When TaRuNiPt [Pmmm] is calculated with SevenNet-0 (machine-learned potential) (remark: without LO-TO splitting), the highest zone-center phonon frequency is 209 cm-1. When K3GaH2F4 [C2/m] is calculated with HSE06 hybrid DFT, the mean distance from the Ga site to its 6 nearest neighbours is 1.891 Å. When Ti2InN [R3m] is calculated with r2SCAN meta-GGA, the volume is 14 Å³/atom. When B2CO [I-42d] is calculated with mBEEF, the hole mass (harmonic mean over directions) is 0.672 m_e. When stannite-type Cu2CdGeTe4 (-1.2% (001) biaxial strain) is calculated with DFT (PBEsol), the volume is 28 Å³/atom. When Y6WO12 [R-3] is calculated with r2SCAN meta-GGA, the lattice constant a is 9.769 Å, the lattice constant c is 9.328 Å, the density is 5.875 g/cm³ and the mean distance to the nearest neighbour is 2.096 Å. Experimentally, Y6WO12 (R-3) has a = 9.755, c = 9.313 Å (powder X-ray diffraction). Experimentally, Y6WO12 (Fm-3m) has a density of 6000 kg/m³. We ran r²SCAN+D3(BJ) on NiAgBr6 [C2/m] and found that its density of states within about 0.2 eV of the Fermi level is 0.615 states/eV per atom. When InGaZnO4 [R3m] (+3% shear strain between [11-20] and [1-100]) is calculated with HSE06 hybrid DFT, the calculated smallest direct gap is 2.964 eV, the energy relative to the unstrained cell is 2.101 meV/atom and the shear stress is 1.899 GPa. Experimentally, unstrained InGaZnO4 (R-3m) has a band gap of 3.5 eV (single crystal). When MgNbCu2 [Fm-3m] is calculated with DFT (PBEsol), the volume is 15 Å³/atom. We ran DFT (PBEsol) on Tm3PbC [Pm-3m] and found that its formation energy is -0.5 eV/atom. We ran r2SCAN meta-GGA on KInSe2 [R-3m] and found that its bulk modulus is 41 GPa. When MgZrPdAg [F-43m] is calculated with PET-OMat-S (machine-learned potential) (remark: without LO-TO splitting), the highest zone-center phonon frequency is 233 cm-1. We ran HSEsol on In7GaP5Sb3 [R3m] (-0.75% (0001) biaxial strain) and found that its energy relative to the unstrained cell is 1.292 meV/atom and its mean in-plane stress, positive in tension is -1.023 GPa. We ran DFT (PBEsol) on CaRuC [P4/nmm] (fixed CaFeC cell) and found that its density of states within about 0.2 eV of the Fermi level is 0.639 states/eV per atom. When LaIrPb2 [Cmcm] is calculated with DFT (PBEsol), the volume is 26 Å³/atom. When C4H10N2O4 [P212121] (-1.5% (001) biaxial strain) is calculated with MACE-MPA-0+D3(BJ) (machine-learned potential), the energy relative to the unstrained cell is 0.598 meV/atom and the mean in-plane stress, positive in tension is -0.781 GPa. When CsOsF6 [R-3m] is calculated with r2SCAN meta-GGA, the volume is 18 Å³/atom. We ran PET-OMat-S (machine-learned potential) on CoAg2AuIn2 [P3m1] and found that its lowest optical phonon at the zone centre (negative if imaginary) is 49.10 cm⁻¹. When PbHg4S2Se3 [Imm2] is calculated with HSE06 hybrid DFT, the calculated band gap is 0.7 eV. When Zn2Sn2Se3Te [P4mm] is calculated with r2SCAN meta-GGA, the density of states within about 0.2 eV of the Fermi level is 0.140 states/eV per atom. We ran DFT (PBEsol) on cubic perovskite NaNbO3 (under 8 GPa) and found that its lowest optical phonon at the zone centre (negative if imaginary) is -152.6 cm⁻¹. When Y2CoNi4Si3 [P-4m2] (+2% strain applied along the [100] axis) is calculated with SOGGA, the net magnetic moment is 0.2 μB/atom. When Zr4GaSiC2 [P-6m2] (-1.2% (10-10) biaxial strain) is calculated with PET-OMat-S (machine-learned potential), the volume is 16 Å³/atom. When CaGeSeO6 [P312] is calculated with r2SCAN meta-GGA, the elastic constant C33 is 157.1 GPa, the elastic constant C44 is 53.45 GPa, the Poisson's ratio (Hill average) is 0.274, the longitudinal speed of sound in a polycrystal is 6.981 km/s, the transverse speed of sound in a polycrystal is 3.895 km/s and the elastic Debye temperature is 569.2 K. When Sc2Bi2Sb2Te9 [Cm] is calculated with r²SCAN+D3(BJ), the volume is 33 Å³/atom. We ran r2SCAN meta-GGA on Ni2AgSn4 [R-3m] and found that its volume is 20 Å³/atom. We ran DFT (PBEsol) on Ba3ScAlO6 [Cmcm] and found that its volume is 15 Å³/atom. We ran rev-vdW-DF2 on HfPt2SSe5 [Cm] and found that its volume is 22 Å³/atom. When Cr5Fe3 [Cmmm] is calculated with LDA (VWN), the net magnetic moment is 0.6 μB/atom. We ran OFR2 on Co2Pd2Ni3 [Cm] (+4.5% shear strain between [010] and [100]) and found that its density of states within about 0.2 eV of the Fermi level is 1.051 states/eV per atom, its spin polarisation near the Fermi level is -75.24 % and its largest spin moment on one atom is 1.895 μB. We ran r2SCAN meta-GGA on Ir7Ge2Si2 [P3m1] and found that its lattice constant a is 4.070 Å, its lattice constant c is 11.65 Å, its density is 15.37 g/cm³ and its mean distance to the nearest neighbour is 2.447 Å. When wurtzite-derived ZnSiN2 is calculated with DFT (PBEsol), the calculated smallest direct gap is 3.610 eV.